Computed values

[r²SCAN] cubic Li2B12H12 (#202): mass of H2 liberated in step 1 per unit mass of starting material = 7.77 %
[r²SCAN] antifluorite Mg2Sn (Fm-3m): E_form = -0.26 eV per atom [expt.: formation enthalpy -80.5 kJ/mol, or -0.278 eV/atom (CaF2 type (C1), 298 K)]
[r2SCAN+rVV10] AlSiO3(OH) (P21/c), (10-2) surface: surface energy σ = 1.51 J/m2
[r²SCAN] orthorhombic Sc2ZrCo (#62): net magnetization = 0.00 μB/atom
[r2SCAN+U] βII-Li2FeSiO4: max. atomic moment = 3.34 μ_B, magnetisation μ0M = 0.00 T, E(lowest non-FM order) − E(FM) = -4 meV per magnetic atom
[r2SCAN+rVV10] trigonal Mo2TeS3 (#156): bulk modulus = 54 GPa
[RPBE against the same mixture relaxed again] monoclinic ZrTi5N6 (#12), compare: mixture: RPBE energy relative to the mixture of competing phases = 31 meV atom⁻¹
[the RPA on formation and cohesion (on r2SCAN's orbitals)] tetragonal NaMgSb (#129): ACFDT-RPA formation energy = -0.67 eV per atom, cohesive energy E_coh from ACFDT-RPA = 2.37 eV per atom
[HSE] trigonal Tl2SnSb2S6 (#147): calculated E_gap = 1.73 eV
[HSE] LiPbCl3 (R3c): calculated E_gap = 4.98 eV
[r²SCAN] orthorhombic Sc2TeS2 (#70): bulk modulus = 57 GPa
[r²SCAN] hexagonal MgMn6Sn6 (#191): shear modulus = 43 GPa, elastic modulus (E) = 105 GPa
[r2SCAN+DMFT on the frontier bands at 600 K, paramagnetic] perovskite GdTiO3, bands: r2scan, kelvin: 600: PM-phase bandgap Eg with the frontier bands treated in DMFT = 1.7 eV, persistent local magnetic moment along one axis in the paramagnetic state (frontier-band DMFT) = 1 μ_B
[r²SCAN] cubic Ti2VIn (#225), (210) slab: vacuum work function = 3.97 eV
[HSE] hexagonal BaAl(BO3)F2 (#190): calculated E_gap = 8.30 eV [expt.: optical gap 7.52 eV (UV absorption edge)]
[r²SCAN] Fe4Co8GaSi3 (R-3m): net magnetization = 1.44 μB/atom
[GGA-PBEsol] orthorhombic MoCrAl2B2 (#38): cell volume per atom = 10.8 A^3/atom
[r²SCAN] triclinic BaY2Si2O7F2 (#2): crystal density = 4.63 g cm⁻³, ΔE vs. competing phases = -7 meV atom⁻¹, E_coh = 6.61 eV per atom
[r²SCAN] pyrochlore Dy2Mo2O7, (111) slab: surface energy σ = 1.15 J/m2
[the RPA on the volume (on r2SCAN's orbitals)] orthorhombic Au2GeSeS2 (#36): volume in the random-phase approximation = 23.55 A^3/atom
[diffusion Monte Carlo on cohesion (with LDA's fixed nodes)] tetragonal Rb2KScF6: diffusion Monte Carlo cohesive energy = 4.79 eV per atom
[HSE] monoclinic SrH(OH) (#11): calculated E_gap = 4.55 eV
[r²SCAN] rhombohedral Au7Tl2 (#166), (01-15) slab: surface energy σ = 0.63 J/m2
[r²SCAN] TiNiB3 (Cmcm) (remark: the magnetic order is undecided): net magnetization = 0.06 μB/atom
[r²SCAN] V5Si3B (P63/mcm): bulk modulus = 218 GPa
[DD-r2SCANH with spin-orbit coupling] α-As4S4: lowest direct band-to-band transition energy minus band gap in DD-r2SCANH = 0.12 eV
[r²SCAN] Ag2AlBS4 (I-4): cell volume per atom = 18.6 A^3/atom
[HSE] triclinic Li6Sn2O7 (#2): calculated E_gap = 4.64 eV
[r²SCAN] monoclinic Cr5Te8 (#12), (20-1) slab: surface energy σ = 0.36 J/m2
[r²SCAN] rutile-type RhO2 (remark: the magnetic order is undecided): max. atomic moment = 0.32 μ_B, magnetisation μ0M = 0.26 T, magnitude of the spin polarisation P at the Fermi energy = 21 %, E(lowest non-FM order) − E(FM) = 0.0 meV per magnetic atom
[r²SCAN] tetragonal Ti2NbSi (#86) (remark: the magnetic order is undecided): max. atomic moment = 0.26 μ_B, magnetisation μ0M = 0.00 T, magnitude of the spin polarisation P at the Fermi energy = 0.00 %, E(lowest non-FM order) − E(FM) = -1 meV per magnetic atom
[r2SCAN+rVV10] rhombohedral Rb3TaTe3Se (#160): crystal density = 4.61 g cm⁻³, ΔE vs. competing phases = 34 meV atom⁻¹, E_coh = 3.65 eV per atom